When cubic perovskite NbBaO3 (Pm-3m) (at 15 GPa) is calculated with PBEsol (remark: without LO-TO splitting), the highest Γ-point phonon frequency is 641 cm-1. We ran PBEsol on HfZr2C3 (P3m1) (+0.8% biaxial strain in the (0001) plane) and found that its E_strain is 1.329 meV atom⁻¹ and its half-trace of the in-plane stress tensor (compression negative) is 1.661 GPa. We ran PBEsol on CsK3H4 (I4/mmm) (at 1.5 GPa) and found that its volume per atom is 22 Å3/atom. We ran HSE06+D3(BJ) on POBr (P4/nmm) and found that its computed direct band gap is 2.122 eV and its harmonic mean of the directional hole effective masses is 0.485 m_0. We ran LDA on MoAlNb2 (P4/mmm) and found that its electronic DOS in a window of about ±0.2 eV centered on the Fermi energy is 0.780 states/eV per atom and its ⟨v_F⟩ is 3.407 10⁵ m/s. When In2Al5P3Bi4 (R3m) is calculated with SevenNet-0 (machine-learned potential), the lowest zone-center optical phonon frequency (negative if imaginary) is 17.42 cm-1. We ran HSE06 on Mo2RhCo (Pmmm) and found that its computed E_gap is 0.0 eV. We ran rev-vdW-DF2 on SnS (Cmc21) (-3% biaxial strain in the (001) plane) and found that its volume per atom is 24 Å3/atom. Experiment gives unstrained SnS (Pnma) a volume of 24.54 Å³/atom (diffraction). We ran PBEsol on Ni4MnSc (F-43m) and found that its computed E_gap is 0.0 eV. When TeSeO6 (R-3) (uniaxial strain ∥ [0001]: -1.2%) is calculated with r²SCAN, the lattice parameter a is 4.809 Å, the length of lattice vector c is 12.48 Å, the density is 6.028 g/cm³, the mean distance to the closest neighbouring atom is 1.810 Å, the smallest first-neighbour distance of oxygen is 1.793 Å and the maximum first-shell bond length around oxygen is 1.928 Å. We ran r2SCAN+rVV10+SOC on CdPo (F-43m) and found that its volume per atom is 38 Å3/atom. Measurements on CdPo (F-43m) find a volume of 37.01 Å³/atom (diffraction). When LuTiAl6 (P4/mmm) is calculated with PBEsol+SOC, the electronic DOS in a window of about ±0.2 eV centered on the Fermi energy is 0.359 states/eV per atom.